First-principles data

| formula | space group | system | theory | remark | result | experimental value |
|---|---|---|---|---|---|---|
| LiAg | R-3m | - | PET-OMat-S (machine-learned potential) | - | V/N 17 Å³ per atom | LiAg (Pm-3m): volume = 15.90 Å³/atom (diffraction) |
| Cr₂FeRuN | P4/mmm, tetragonal | (110) plane strained biaxially by -1% | PET-OMat-S (machine-learned potential) | - | ΔE vs. the undeformed cell 3.064 meV atom⁻¹; direction-averaged in-plane stress σ_ip (positive for tension) -4.675 GPa | - |
| Ge3Si | P-4m2 | -2% biaxial strain in the (100) plane | PET-MAD-S 1.6 (machine-learned potential) | without LO-TO splitting | highest-frequency Γ mode without LO–TO splitting 410 cm-1 | - |
| TaSnS₂Te₂ | Imm2, orthorhombic | - | LAK | - | V/N 33 Å³ per atom | - |
| NbRuB | P6̄2m, hexagonal | - | GGA-PBEsol | - | N(E) within ~0.2 eV of E_F 0.635 states/eV per atom | - |
| titanium | P6/mmm, hexagonal | - | GFN1-xTB (tight binding) | - | ΔE vs. BCC 21.22 meV atom⁻¹ | - |
| lanthanum scandium oxide | R3̄c, rhombohedral | at 4 GPa | HSEsol | - | computed min. direct gap 5.800 eV | LaScO3 (Pnma) at ambient pressure: band gap = 6.0 eV (onset of optical conductivity) |
| Ga3NO3 | R-3m | +2% uniaxial strain along [11-20] | GGA-PBE | - | ΔE vs. the undeformed cell 3.124 meV atom⁻¹; uniaxial normal stress (compression negative) 4.792 GPa | - |
| NaAgCl₂ | P3̄m1, trigonal | - | PBE0 | - | computed E_gap 3.9 eV | - |
| Ta₄CBr | P4mm, tetragonal | - | MACE-MPA-0 (machine-learned potential) | without LO-TO splitting | highest-frequency Γ mode without LO–TO splitting 550 cm-1 | - |
| ZrWC₂ | P6̄m2, hexagonal | (0001) plane strained biaxially by +1% | GGA-PBE | - | computed E_gap 0.0 eV | - |
| Sr₃ZrRuO₇ | I4mm, tetragonal | at 4 GPa | HSE06 | - | magnetization M 0.2 μB/atom | - |